{"formula": "Sn4AlCu3Ca2", "sg": "P-4m2", "xc": "DFT-PBEsol", "DOS near E_F (about ±0.4 eV) [states/eV per atom]": 0.271}
{"formula": "NiPt2Ti2ZrGe3", "sg": "Cm", "xc": "DFT-HSE06", "crystal density [g/cm3]": 9.158, "average distance from each atom to its closest neighbor [Å]": 2.492, "unit cell dimension a [Å]": 13.79, "unit-cell parameter b [Å]": 4.178, "unit-cell edge length c [Å]": 5.942, "cell angle beta (conventional cell) [deg]": 115.3}
{"formula": "Fe2BaH6", "sg": "P6/mmm", "xc": "PET-OMat-S (machine-learned potential)", "elastic tensor component C44 [GPa]": 20.54, "Hill-averaged Poisson ratio": 0.270, "longitudinal sound speed in the polycrystalline material [km/s]": 4.272, "aggregate shear-wave velocity V_S [km/s]": 2.398, "θ_D from the mean sound velocity [K]": 364.8}
{"formula": "Al3Co2RhHf3", "case": "film with its surfaces parallel to the (10-10) planes, ~12 Å thick, indexed on the ordered crystal's axes, outermost Hf replaced by Zr", "xc": "DFT-r2SCAN", "DOS near E_F (about ±0.2 eV) [states/eV per atom]": 0.727}
{"formula": "Sn2Pb2SeTe3", "sg": "C2/m", "xc": "optB86b-vdW", "remark": "doubtful: the gap is so narrow that the bands may be inverted", "electron effective mass [m₀]": 0.11}
{"formula": "PdRb2H4", "sg": "P42/mnm", "xc": "DFT-PBEsol", "cell volume per atom [Å³/atom]": 20, "expt.": "volume 20.60 Å³/atom (diffraction)"}
{"formula": "La2MgSiO6", "sg": "R-3", "case": "Cu substitutional on Mg, 1 out of 7", "xc": "CAM-B3LYP", "calculated HOMO-LUMO energy gap ΔE_HL [eV]": 6.407, "total spin moment per cell [μ_B]": 1, "highest spin magnetic moment among all atomic sites [μ_B]": 0.795}
{"formula": "NbVO4", "sg": "P2/c", "case": "(0 0 1)-oriented surface, d_slab = 7.5 Å", "xc": "DFT-PBEsol", "net magnetization [μ_B/atom]": 0.3}
{"formula": "NiScMg", "sg": "P31m", "xc": "DFT-r2SCAN", "DOS near E_F (about ±0.4 eV) [states/eV per atom]": 0.787}
{"formula": "K5CsS6", "sg": "Amm2", "xc": "PET-OMAD-S (machine-learned potential)", "cell volume per atom [Å³/atom]": 31}
{"formula": "GaRu4Sc5", "sg": "P4/mmm", "case": "(1 1 0)-oriented surface, d_slab = 9.1 Å", "xc": "DFT-PBEsol", "DOS near E_F (about ±0.2 eV) [states/eV per atom]": 0.819}
{"formula": "Nb4Ta4AsP7", "sg": "Cm", "case": "neutral Ta antisite on the Nb site (site 3 of 4), 32-atom cell, μ_i = μ_i(pure element)", "xc": "DFT-r2SCAN", "energy of formation [eV]": 0.2}